Simulation summary

With PBEsol, we obtain for yavapaiite-type SrGeP2O8 [No. 12] (+1% uniaxial strain parallel to [010]) a volume of 12.2 Å³ per atom. Experimentally, unstrained SrGeP2O8 (C2/c) has a volume of 12.17 Å³/atom (293 K, diffraction). With r2SCAN, we obtain for SrTi2N3 [No. 71] a density of 4.982 g/cm³, a mean distance to the nearest neighbour of 2.104 Å, a lattice constant a of 3.455 Å, a lattice constant b of 4.188 Å, a lattice constant c of 10.38 Å and a mean distance from the Sr site to its 8 nearest neighbours of 2.749 Å. Calculations on W2Mo2Si7Ge [No. 107] (under 4.5 GPa pressure) with PBEsol+DMFT yield a largest lasting moment of a d shell in the paramagnet of 0.000 μB, a largest instantaneous moment of a d shell of 1.665 μB and a mass enhancement of the quasiparticles of 1.030. With HSE06, we obtain for In4Al2PAs5 [No. 156] a computed band gap of 1.13 eV. With HISS, we obtain for Ta2V2Si4Sb3P [I4mm] a computed band gap of 0.00 eV. With optB88-vdW, we obtain for SnGe [No. 8] (same cell size and shape as AlGe) a density of states within about 0.2 eV of the Fermi level of 0.445 states/eV per atom and a mean Fermi velocity of 10.95 10⁵ m/s. Calculations on MnCo2Sn3 [Cmmm] (-1% biaxial strain in the (100) plane) with r2SCAN yield a magnetic moment of 0.74 μB per atom. With PBEsol, we obtain for MgNiGa [I4mm] a volume of 14.4 Å³ per atom. Calculations on GaBiIn2S6 [No. 8] with HSE06+D3(BJ) (remark: doubtful: the cell and its end members may not have kept one structure) yield an energy of mixing from BiInS3 and GaInS3 in the Cmc21 structure of 74.16 meV/atom. With SevenNet-l3i5 (machine-learned potential), we obtain for Au6In [No. 123] (remark: without LO-TO splitting) a highest zone-center phonon of 135 cm⁻¹. With PBEsol, we obtain for Cs2HfCl4Br2 [No. 12] (+3% biaxial strain parallel to (100)) an energy relative to the unstrained cell of 2.786 meV/atom and a mean in-plane stress, positive in tension of 0.385 GPa. With LDA, we obtain for MnIrCoGe [No. 216] (under 12 GPa pressure) a volume of 11.9 Å³ per atom. Calculations on Pb4SnSTe4 [No. 160] with HSE06 yield a computed smallest direct gap of 0.742 eV and a hole mass (harmonic mean over directions) of 0.111 m_e. With PBEsol, we obtain for ZrWN2 [No. 174] (remark: without LO-TO splitting) a highest zone-center phonon of 715 cm⁻¹. Calculations on VZn3Ga3 [No. 166] with PET-MAD-S 1.6 (machine-learned potential) yield a lowest optical phonon at the zone centre (negative if imaginary) of 62.05 cm⁻¹. With r2SCAN, we obtain for Y2SbSe [No. 166] a density of states within about 0.2 eV of the Fermi level of 0.367 states/eV per atom, a mean Fermi velocity of 6.714 10⁵ m/s, a shear modulus (Hill average) of 43.75 GPa, a Young's modulus (Hill average) of 108.9 GPa, an elastic constant C11 of 125.1 GPa and an elastic constant C12 of 35.78 GPa. With r2SCAN, we obtain for ZnGePAs [Cc] (remark: doubtful) an electron effective mass of 0.22 electron masses. Calculations on trigonal Se [P3121] (+4.5% biaxial strain in the (0001) plane) with r²SCAN+D3(BJ) yield a lowest optical phonon at the zone centre (negative if imaginary) of 93.40 cm⁻¹ and a lattice thermal conductivity along the c axis at 300 K of 3.129 W/(m K). When unstrained Se (A8, P3121) is measured, the thermal conductivity is 4.52 W/(m K) (along c). With MGGAC, we obtain for NiW3B4 [No. 8] (under +3.6% shear between [100] and [010]) a density of states within about 0.2 eV of the Fermi level of 0.328 states/eV per atom. With PBEsol, we obtain for CsLuInF7 [No. 38] a shear modulus (Hill average) of 33.71 GPa, a Young's modulus (Hill average) of 87.49 GPa, a Poisson's ratio (Hill average) of 0.298, a longitudinal speed of sound in a polycrystal of 4.545 km/s and a transverse speed of sound in a polycrystal of 2.439 km/s. With r²SCAN+D3(BJ), we obtain for KNaCdSn [No. 216] a volume of 26.1 Å³ per atom. Calculations on lonsdaleite silicon (-0.75% biaxial strain parallel to (0001)) with r2SCAN yield a lowest optical phonon at the zone centre (negative if imaginary) of 109.7 cm⁻¹, a mean lattice thermal conductivity at 300 K of 128.9 W/(m K), a lattice thermal conductivity across the c axis at 300 K of 134.1 W/(m K), a lattice thermal conductivity along the c axis at 300 K of 118.4 W/(m K) and a mean lattice thermal conductivity at 300 K with a single isotope of each element of 136.3 W/(m K). In experiments on unstrained Si (diamond cubic, Fd-3m), the thermal conductivity is 150 W/(m K) (300 K). In experiments on unstrained Si (diamond, Fd-3m), the thermal conductivity is 148 W/(m K) and the thermal conductivity is 1.5 W/(cm K), or 150 W/(m K). Calculations on MgTaRh2 [No. 225] with PBEsol (remark: without LO-TO splitting) yield a highest zone-center phonon of 316 cm⁻¹. With PBEsol, we obtain for infinite-layer CaCuO2 (remark: without LO-TO splitting) a highest zone-center phonon of 601 cm⁻¹. As measured, CaCuO2 (infinite-layer, P4/mmm) has a highest zone-centre phonon of 573 cm⁻¹ (film, 300 K, infrared reflectivity).